First-principles data

According to DFT-r2SCAN, Pt2CdZn [#123] (remark: not checked against measurements) has a λ of 0.149, a transport e-ph coupling strength in the a direction, λtr,a of 0.154, a transport electron-phonon coupling constant λtr along c of 0.154 and a logarithmically averaged phonon energy ħω_log of 11.1 meV.
At the DFT-PBEsol level, RhSi [#62] (remark: not checked against measurements) shows a λ of 0.314, a transport e-ph coupling strength in the a direction, λtr,a of 0.369, an electron–phonon transport coupling parameter λtr for current along b of 0.299, a transport electron-phonon coupling constant λtr along c of 0.336 and a logarithmically averaged phonon energy ħω_log of 14.7 meV.
As measured, V3PN (Cmcm) has an electron–phonon coupling constant of 0.55 (polycrystal, by McMillan's formula, McMillan formula from Tc and Debye temperature). At the DFT-r2SCAN level, V3PN [#63] (remark: not checked against measurements) shows a λ of 0.775, a transport e-ph coupling strength in the a direction, λtr,a of 0.904, an electron–phonon transport coupling parameter λtr for current along b of 0.746, a transport electron-phonon coupling constant λtr along c of 0.762 and a logarithmically averaged phonon energy ħω_log of 23.3 meV.
Measurements on Ta (Im-3m) find an electron–phonon coupling constant of 0.65. According to r2SCAN with spin–orbit coupling, Ta [#229] (remark: not checked against measurements) has a λ of 1.00, a transport e-ph coupling strength λtr of 0.975 and a logarithmically averaged phonon energy ħω_log of 12.2 meV.
Experimentally, LaSn3 (Pm-3m) has an electron–phonon coupling constant of 0.8 (by McMillan's formula, experimental value quoted from Toxen et al.). At the DFT-r2SCAN level, L12 LaSn3 [#221] (remark: not checked against measurements; the lattice has imaginary phonons at 295 K in one or more functionals) shows a λ of 1.21, a transport e-ph coupling strength λtr of 1.27 and a logarithmically averaged phonon energy ħω_log of 7.55 meV.
At the RPBE level, D022 Al3V [#139] (D0₂₂ phase) (remark: not checked against measurements) shows a λ of 0.101, a transport e-ph coupling strength in the a direction, λtr,a of 0.102, a transport electron-phonon coupling constant λtr along c of 0.119 and a logarithmically averaged phonon energy ħω_log of 32.2 meV.
At the RPBE level, YPd [#63] (remark: not checked against measurements) shows a λ of 0.254, a transport e-ph coupling strength in the a direction, λtr,a of 0.254, an electron–phonon transport coupling parameter λtr for current along b of 0.261, a transport electron-phonon coupling constant λtr along c of 0.260 and a logarithmically averaged phonon energy ħω_log of 10.7 meV.
At the DFT-r2SCAN level, RhBe [Pm-3m] (remark: not checked against measurements) shows a λ of 0.364, a transport e-ph coupling strength λtr of 0.475 and a logarithmically averaged phonon energy ħω_log of 22.3 meV.
As measured, CuS2 (Pa-3) has an electron–phonon coupling constant of 0.47 (by McMillan's formula, from Tc and the Debye temperature). According to DFT-PBEsol, CuS2 [#58] (remark: not checked against measurements) has a λ of 0.411, a transport e-ph coupling strength in the a direction, λtr,a of 0.466, an electron–phonon transport coupling parameter λtr for current along b of 0.424, a transport electron-phonon coupling constant λtr along c of 0.470 and a logarithmically averaged phonon energy ħω_log of 18.1 meV.
At the r2SCAN with spin–orbit coupling level, TaPd2 [#71] (remark: not checked against measurements) shows a λ of 0.484, a transport e-ph coupling strength in the a direction, λtr,a of 0.593, an electron–phonon transport coupling parameter λtr for current along b of 0.419, a transport electron-phonon coupling constant λtr along c of 0.404 and a logarithmically averaged phonon energy ħω_log of 11.6 meV.
Measurements on Ru (P63/mmc) find an electron–phonon coupling constant of 0.4. At the DFT-PBEsol level, hcp Ru (remark: not checked against measurements) shows a λ of 0.439, a transport e-ph coupling strength in the a direction, λtr,a of 0.464, a transport electron-phonon coupling constant λtr along c of 0.439 and a logarithmically averaged phonon energy ħω_log of 24.3 meV.
At the DFT-PBEsol level, Heusler LuCu2In (remark: not checked against measurements) shows a λ of 0.324, a transport e-ph coupling strength λtr of 0.347 and a logarithmically averaged phonon energy ħω_log of 10.9 meV.